DFT results

crystal  symmetry  system  method  volume [Å³/atom]  observed
strontium titanium oxide  Amm2, No. 38  -  RPBE  12.7  SrTiO3 (Pm-3m): volume = 11.91 Å³/atom (diffraction)
lanthanum cobalt oxide  Imma, No. 74  no spin  r²SCAN  11.1  LaCoO3 (Pm-3m): volume = 11.15 Å³/atom (diffraction)
AlB3N4  Imm2  at 1.5 GPa  PBE+D3(BJ)  9.8  -
tin zinc hafnium oxide (SnZn₃Hf₄O₁₂)  Im3̄, No. 204  +0.8% uniaxial strain along [110]  PET-OMat-S (machine-learned potential)  12.2  -
barium strontium zirconium oxide (BaSrZr₂O₆)  Amm2, No. 38  +0.5% uniaxial strain along [001]  PBEsol  14.4  -
InAl5P6  P3m1  -  PBE  21.8  -
PbSnSeTe  R3m, No. 160  -  TPSS  31.1  -
Ti3Pb2S2  R-3m  -  LDA  19.8  -
intermetallic Au₂CuIn₃Sn₆  Cm, No. 8  -  PBE  26.5  -
GaBAsSb  R3m, No. 160  at 1 GPa  PBEsol  19.1  -
ceria (cerium(IV) oxide)  -  -  r²SCAN  13.4  volume = 13.18 Å³/atom (298 K, diffraction)
aluminium antimonide  -  -2% uniaxial strain along [111]  PET-MAD-S 1.6 (machine-learned potential)  29.2  unstrained AlSb (F-43m): volume = 28.86 Å³/atom (diffraction)
cobalt aluminum oxide (CoAlO₃)  R3̄, No. 148  -  PBE  8.8  -
barium aluminum lead oxide (BaAl₂PbO₆)  P4/mmm, No. 123  at 1.5 GPa  PET-OMat-S (machine-learned potential)  11.6  -
Ti₂Sn₃S₅Se₅  P3m1, No. 156  -  PBE+D3(BJ)  22.4  -
silver lanthanum double tungstate  C2/m, No. 12  -  PBEsol  13.6  -
niobium tantalum carbide (NbTaC₂)  P6̄m2, No. 187  -  PBE  13.2  -
titanium monoaluminide  P6̄m2, No. 187  -  PBE  16.7  -
B₂NP  P3m1, No. 156  -  PET-OMat-S (machine-learned potential)  8.8  -
Sn₄SSeTe₂  Pm, No. 6  +0.8% biaxial strain in the (001) plane  LDA  27.3  -
MgV4Ru  I4/mcm  -  PBE  16.2  -
bismuth indium nitride (BiInN₂)  P4/mmm, No. 123  -  LAK  15.4  -
potassium lithium copper oxide (KLi₂CuO₂)  I4mm, No. 107  -  AM05  13.3  -
scandium orthotantalate  C2/m, No. 12  -  AM05  13.6  -